Calculated properties

r2SCAN predicts that cubic Mn4GeAs3 (space group Pm-3m) has a largest local moment of 3.96 μB, a magnetisation μ_0M of 1.25 T, a magnitude of the spin polarization at the Fermi level of 60 % and a min(E_non-FM) − E_FM of 37 meV per magnetic atom. PBEsol gives the (110) surface of LiCo2Ni6Ga9As2 (space group P2/m) (no spin) a surface formation energy of 1.29 J m-2. r2SCAN+D4 predicts that hexagonal ScBr2 (space group P6_3/mmc) has a cell volume per atom of 26.4 Å^3/atom. r2SCAN predicts that the (010) surface plane of orthorhombic WRu2Ir (space group Cmcm) has a work function Φ of 4.79 eV. RPBE predicts that the (0001) surface of Th3Ni13B2 (space group P6/mmm) has a nitrogen adsorption energy calculated with the RPBE functional of -0.41 eV. r2SCAN+rVV10 predicts that MgZnBe2Se4 (space group Pc) has a cell volume per atom of 20.4 Å^3/atom. r2SCAN predicts that orthorhombic CsTa14W2Si16N40 (space group Amm2) (remark: the magnetic order is undecided) has a largest local moment of 0.10 μB, a magnetisation μ_0M of 0.03 T and a magnitude of the spin polarization at the Fermi level of 44 %. r2SCAN+rVV10 predicts that orthorhombic Cd3TeSe2 (space group Fdd2) has a bulk modulus K of 50 GPa. the study of a defect (r2SCAN, against HSE06's band edges) gives a hydrogen interstitial defect (H_i) in tetragonal GaAlSb2 (space group I-42d) an E_f(defect) at E_F = (E_V + E_C)/2 for the most favorable chemical potentials of 1.69 eV. RPBE predicts that the (001) surface plane of orthorhombic Pd19Tl5 (space group Pmm2) (remark: on the Pd5Tl side of (001), next to Pd) has an activation barrier E_a for dissociating gaseous H2O on the surface, calculated with the RPBE functional of 0.80 eV, a DFT-RPBE H2O dissociation barrier relative to the adsorbed molecule of 0.92 eV, a RPBE energy of the H2O dissociation transition state relative to the gas-phase molecule and clean surface of 0.80 eV and a DFT-RPBE energy of side-by-side H2O dissociation products of 0.25 eV. r2SCAN gives the (110) surface plane of cubic CsK7 (space group Fm-3m) a surface formation energy of 0.12 J m-2. r2SCAN+U predicts that orthorhombic HgCrO4 (space group Cmcm) has a cell volume per atom of 15.0 Å^3/atom. r2SCAN+U gives monoclinic RhVO4 (space group P2_1) a cell volume per atom of 10.1 Å^3/atom. RPBE gives the (111) surface plane of orthorhombic CoRu (space group Pmma) a work function Φ of 4.71 eV. r2SCAN gives tetragonal HfHg (space group P4/mmm) a ρ of 14.50 g cm⁻³, an energy relative to competing phases of 48 meV per atom, an atomization energy per atom of 3.49 eV per atom and a density of states at the Fermi level of 0.66 per eV per atom. r2SCAN gives the (112) surface plane of tetragonal Cr2B (treated as non-magnetic) a surface formation energy of 3.79 J m-2. r2SCAN predicts that orthorhombic ErRh3Si2 (space group Imma) has a ρ of 9.47 g cm⁻³, an energy relative to competing phases of -33 meV per atom and a density of states at the Fermi level of 0.15 per eV per atom. PBEsol gives rhombohedral Hf6Pt7Ge3As4 (space group R3) a ρ of 12.41 g cm⁻³ and an energy relative to competing phases of 119 meV per atom. r2SCAN+rVV10 predicts that monoclinic Ac2MgHfSe6 (space group P2_1/c) has a shear modulus of 30 GPa and an elastic modulus (E) of 78 GPa. r2SCAN predicts that rhombohedral Fe3GaB (space group R-3m) has a cell volume per atom of 11.9 Å^3/atom. r2SCAN+U gives Mg5Mn2O8 (space group Immm) a largest local moment of 4.20 μB, a magnetisation μ_0M of 0.00 T and a min(E_non-FM) − E_FM of -8 meV per magnetic atom. r2SCAN+U predicts that NiVO4 (space group C2/c) has a ρ of 4.30 g cm⁻³ and an energy relative to competing phases of 122 meV per atom. r2SCAN+rVV10 predicts that orthorhombic Ag (space group Pmmm) has a cell volume per atom of 17.3 Å^3/atom. Experimentally, Ag (Fm-3m) has a volume of 17.06 Å³/atom (diffraction). r2SCAN+rVV10 gives the (010) surface plane of orthorhombic Sr2BeAs2 (space group Ibam) a VBM depth below vacuum of 2.94 eV.